{"formula": "Al3InSb2As2", "sg": "Pmm2", "case": "neutral In-on-As antisite (next to 2 Al and 2 In), 32-atom cell, from the pure elements", "xc": "PBEsol", "defect formation energy [eV]": 2.1}
{"formula": "3R-AgAlO2", "xc": "PBEsol", "a-axis length [Å]": 2.882, "lattice constant c [Å]": 18.27, "mass density [g/cc]": 6.324, "nearest-neighbor distance averaged over all atoms [Å]": 1.962, "shortest nearest-neighbor distance [Å]": 1.920, "experiment": "a = 2.89, c = 18.27 Å (3-layer polytype, powder)"}
{"formula": "rutile VO2", "case": "(100) surface, 4.6-Å-thick slab", "xc": "PBEsol", "remark": "doubtful", "nearest-neighbor distance averaged over all atoms [Å]": 1.781, "film thickness (nucleus to nucleus) [Å]": 4.231, "shortest nearest-neighbor distance [Å]": 1.776}
{"formula": "lithium scandium sulfide LiScS2", "sg": "P-6m2", "case": "(11-20) surface, 8.7-Å-thick slab", "xc": "PBEsol", "surface energy per unit area [J/m2]": 0.4}
{"formula": "barium gallium arsenide BaGa2As2", "sg": "P21/c", "case": "(010) surface, 19.7-Å-thick slab", "xc": "PBE+D3(BJ)", "calculated E_gap [eV]": 0.9}
{"formula": "rutile SnO2", "sg": "P42/mnm", "case": "Ge replacing Sn (Ge_Sn), 1 out of 8", "xc": "WC", "remark": "doubtful: it includes the strain energy of another functional's geometry", "energy of substitution [eV]": 0.4}
{"formula": "HfSiO4", "sg": "Cmmm", "case": "(010) surface, 13.0 Å film", "xc": "PBEsol", "nearest-neighbor distance averaged over all atoms [Å]": 1.846, "film thickness (nucleus to nucleus) [Å]": 12.32, "shortest nearest-neighbor distance [Å]": 1.739}
{"formula": "ordered Si0.5Ge0.5", "sg": "Iba2", "case": "(100) surface, hydrogen-terminated film, 10.2 Å thick", "xc": "revPBE", "ionization energy [eV]": 4.0}
{"formula": "Ni5AuZn6", "sg": "Pmmm", "xc": "PBEsol", "a-axis length [Å]": 3.371, "unit-cell parameter b [Å]": 5.359, "lattice constant c [Å]": 8.048}
{"formula": "ordered Na1.75Li0.25Se", "sg": "P-43m", "xc": "PBE", "arithmetic mean of the Voigt and Reuss shear moduli [GPa]": 13.97, "Hill Young's modulus E_H [GPa]": 35.29, "highest Gamma-point phonon wavenumber of the calculated cell [cm⁻¹]": 253.6, "mixing energy relative to Li2Se and Na2Se in the Fm-3m structure [meV per atom]": 19.77, "ν_VRH": 0.263, "polycrystalline longitudinal sound velocity [km/s]": 4.087}
{"formula": "Ni3In2Sb2", "sg": "C2/m", "case": "(001) surface, 9.9 Å film", "xc": "r2SCAN", "surface energy per unit area [J/m2]": 0.7}
{"formula": "A15 V3Al", "case": "neutral missing Al atom (Va_Al), 32-atom host supercell, V-rich regime", "xc": "SevenNet-l3i5 (machine-learned potential)", "defect formation energy [eV]": 2.2}